Simulation summary

| Formula | Symmetry | Case | Functional | Remark | Result | experiment |
|---|---|---|---|---|---|---|
| monoclinic Mg2CdZnO4 | #12 | +2% (100) biaxial strain | HSE06+D3(BJ)-ATM | doubtful: it includes the strain energy of another functional's geometry | strain energy Es 14.65 meV atom⁻¹ | - |
| rhombohedral NiAg | #166 | - | EAM (force field) | - | Voigt–Reuss–Hill shear modulus 37.02 GPa; polycrystalline Young's modulus (Hill) 101.2 GPa; elastic stiffness c11 189.6 GPa; elastic stiffness c12 100.6 GPa; elastic stiffness c13 90.76 GPa; elastic stiffness c33 200.2 GPa | - |
| monoclinic ordered ZnS0.6Se0.4 | #8 | - | LDA | - | harmonic mean of the directional hole effective masses 0.275 m_e | - |
| K3LiVO4 | C2/c | - | r2SCAN | - | largest single-site spin moment (m_max) 0.890 μB | - |
| HfSi2O6 | C2 | +1.6% biaxial strain in the (001) plane, other dimensions held | PBE | - | average nearest-neighbour interatomic distance 1.669 Å; shortest Si–neighbor distance in the first coordination shell 1.632 Å; longest center-to-vertex distance in the Si coordination polyhedron 1.640 Å | - |
| trigonal ordered W0.5Mo0.5Al5 | #149 | -1% (0001) biaxial strain | PBEsol | - | calculated energy gap 0.00 eV | - |
| hexagonal Hf2Nb3N5 | #187 | - | LDA | - | V/N 10.8 Å³ per atom | - |
| tetragonal Ca2FeMoBi4 | #115 | 6 GPa | PBEsol | - | magnetic moment 0.31 μB/atom | - |
| tetragonal HgZnSiSe4 | #82 | - | PBE | - | harmonic mean of the directional hole effective masses 0.789 m_e; Voigt–Reuss–Hill shear modulus 16.88 GPa; polycrystalline Young's modulus (Hill) 42.94 GPa; elastic stiffness c11 47.39 GPa; elastic stiffness c12 17.78 GPa | - |
| monoclinic InGaAsSb | #6 | (010)-plane biaxial strain: -4.5%, cell clamped out of plane | PBEsol | - | average nearest-neighbour interatomic distance 2.480 Å; shortest As–neighbor distance in the first coordination shell 2.378 Å; longest center-to-vertex distance in the As coordination polyhedron 2.575 Å | - |
| trigonal ScInBN3 | #164 | - | PBEsol | doubtful: it includes the strain energy of another functional's geometry | E_f -0.15 eV per atom | - |
| monoclinic Mg | #12 | - | PBEsol | - | Debye temperature ΘD from the average sound velocity 395.5 K | Mg (hcp, P63/mmc): Debye temperature = 400 K |
| tetragonal CuMnO2 | #123 | - | PBE | - | unit-cell parameter a 2.907 Å; cell length c 4.984 Å; ρ 5.934 g/cm3; average nearest-neighbour interatomic distance 2.055 Å; shortest Cu–neighbor distance in the first coordination shell 2.055 Å; longest center-to-vertex distance in the Cu coordination polyhedron 2.055 Å | CuMnO2 (crednerite, C2/m): density = 5.49 g/cm³ (calculated from cell) |
| hexagonal YPdAl | #189 | keeping the YCuAl lattice | PBEsol | - | average nearest-neighbour interatomic distance 2.711 Å; mean first-shell distance at the Pd site 2.764 Å | - |
| MgZnCl4 | C2/m | - | LDA | - | CBM effective mass 0.40 m_e | - |
| cubic PdSe2 | - | starting from the Pbca phase | r2SCAN+rVV10 | - | polycrystalline Poisson's ratio ν (Hill average) 0.411; polycrystalline P-wave velocity 4.086 km/s; isotropic aggregate VS 1.592 km/s; Debye temperature ΘD from the average sound velocity 198.2 K | - |
| trigonal ZrPCl | #156 | -1.6% (0001) biaxial strain | PBE+D3(BJ) | - | unit-cell parameter a 3.603 Å; cell length c 5.961 Å; ρ 3.906 g/cm3; average nearest-neighbour interatomic distance 2.564 Å; shortest Zr–neighbor distance in the first coordination shell 2.493 Å; longest center-to-vertex distance in the Zr coordination polyhedron 2.704 Å | - |
| γ′-Ni3Al | - | - | PBEsol | - | wavenumber of the lowest-lying optical phonon at the Brillouin zone centre (negative if imaginary) 212.8 cm-1 | - |
| rhombohedral Sc2Sb2Se3Te3 | #160 | - | LDA | - | V/N 26.5 Å³ per atom | - |
| KSbS2 | R-3m | - | PBE | - | Voigt–Reuss–Hill shear modulus 23.98 GPa; polycrystalline Young's modulus (Hill) 59.96 GPa; elastic stiffness c11 77.67 GPa; elastic stiffness c12 20.58 GPa; elastic stiffness c13 24.41 GPa | - |
| CdZnTe2 | P-4m2 | - | SCAN | - | V/N 31.4 Å³ per atom | - |
| scheelite SrWO4 | I41/a | -1.5% biaxial strain in the (001) plane | WC | - | harmonic mean of the directional hole effective masses 2.337 m_e | - |
| tetragonal ordered Mg0.25Zn0.75O | #121 | +0.75% (100) biaxial strain | rigid-ion Morse (force field) | - | V/N 11.8 Å³ per atom | - |
| MoS2 | - | sheet, under an in-plane biaxial strain of +0.5% | LDA | - | electron work function 5.93 eV | - |
| orthorhombic AlTaO4 | #36 | - | SCAN | - | calculated minimum direct band gap 3.689 eV | - |
| FeCu4 | R-3m | - | r2SCAN | - | magnetic moment 0.57 μB/atom | Fe0.2Cu0.8 (alloy, fcc, Fm-3m): saturation moment per atom = 0.61 μB (nanostructure, per Fe atom, extrapolated to 0 K, nanocrystalline metastable alloy, magnetization) |
| In3TlSb2Bi2 | Cm | - | PET-OMat-S (machine-learned potential) | - | E_f 0.01 eV per atom | - |
| hexagonal Cs2Zn3N2Se | #191 | - | PBE | - | calculated minimum direct band gap 0.335 eV | - |
| trigonal Ge2Sc2Te5 | #164 | - | LDA | - | CBM effective mass 0.48 m_e | - |
| KNi2Se2 | I4/mmm | - | WC | - | density of states N(E) averaged over approximately EF ± 0.2 eV 1.069 states/eV per atom | - |
| cubic ordered Sn0.5Si0.5O2 | #216 | - | PBEsol | - | polycrystalline Poisson's ratio ν (Hill average) 0.403; polycrystalline P-wave velocity 7.323 km/s; isotropic aggregate VS 2.952 km/s; Debye temperature ΘD from the average sound velocity 353.0 K | - |
| ZnTe | F-43m | +2.4% biaxial strain in the (001) plane | PBEsol | - | V/N 28.5 Å³ per atom | unstrained ZnTe (F-43m): volume = 28.22 Å³/atom (diffraction) |